First-principles data

r²SCAN run on LiYCoGa₅ in P4/nmm, no. 129 finished: volume = 16.0 A^3/atom
HSE06 run on Li₄NF in R3̄m, no. 166 finished: volume = 9.9 A^3/atom
r2SCAN+rVV10 run on Rb₃ZnCl₅ in Fm3̄m, no. 225 finished: volume = 36.2 A^3/atom
r²SCAN run on Rb₂NaLaSb₂ in P4̄m2, no. 115 finished: volume = 41.0 A^3/atom
r²SCAN run on BaSiF6 in P63mc finished: volume = 14.8 A^3/atom [lab value: BaSiF6 (R-3m): volume 13.08 Å³/atom (diffraction)]
r2SCAN+rVV10 run on HfSnSeS₂ in Pnma, no. 62 finished: volume = 24.6 A^3/atom
r²SCAN run on K₃Er₂Sb₃ in Cmcm, no. 63 finished: volume = 39.0 A^3/atom
r2SCAN+rVV10 run on RbNb3O2N4 in Immm finished: volume = 15.2 A^3/atom
r2SCAN+U run on Na₄Co₃FeO₈ in R3̄m, no. 166 finished: volume = 9.4 A^3/atom
r²SCAN run on ThBi₂ in P4/nmm, no. 129 finished: volume = 32.2 A^3/atom [lab value: volume 31.27 Å³/atom (diffraction)]
r2SCAN+U run on Pb₂CrWO₆ in I4mm, no. 107 finished: volume = 12.6 A^3/atom
r²SCAN run on YRe₂B₂ in Fddd, no. 70 finished: volume = 14.9 A^3/atom
r²SCAN run on RuSeS in Pca21 finished: volume = 16.3 A^3/atom
r²SCAN run on YCd₂ in P4/mmm, no. 123 finished: volume = 24.4 A^3/atom [lab value: YCd2 (P-3m1): volume 24.09 Å³/atom (diffraction)]
r²SCAN run on Ti₂MnAl in F4̄3m, no. 216 finished: volume = 15.7 A^3/atom
r2SCAN+U run on K₂WTcO₆ in Fm3̄m, no. 225 finished: volume = 12.1 A^3/atom
r²SCAN run on TiCo₃B₂ in P6/mmm, no. 191, NSP calculation finished: volume = 9.6 A^3/atom
PBE run on Hf₂VO₆ in Fdd2, no. 43 finished: volume = 13.3 A^3/atom
r²SCAN run on LiAlGeO4 in Imma finished: volume = 9.3 A^3/atom [lab value: LiAlGeO4 (R-3): volume 11.98 Å³/atom (diffraction)]
PBE run on YbBeSi in P6₃/mmc, no. 194 finished: volume = 17.6 A^3/atom
r2SCAN+rVV10 run on NaSbO₂(OH)₂ in P2₁2₁2, no. 18 finished: volume = 9.8 A^3/atom
r2SCAN+rVV10 run on AgInSe₂ in Pna2₁, no. 33 finished: volume = 27.6 A^3/atom [lab value: AgInSe2 (I-42d): volume 27.27 Å³/atom (diffraction)]
r2SCAN+rVV10 run on Fe3Co3Ge2 in P-4m2 finished: volume = 11.4 A^3/atom
r²SCAN run on Ta₂MoC₃ in P3̄m1, no. 164 finished: volume = 10.9 A^3/atom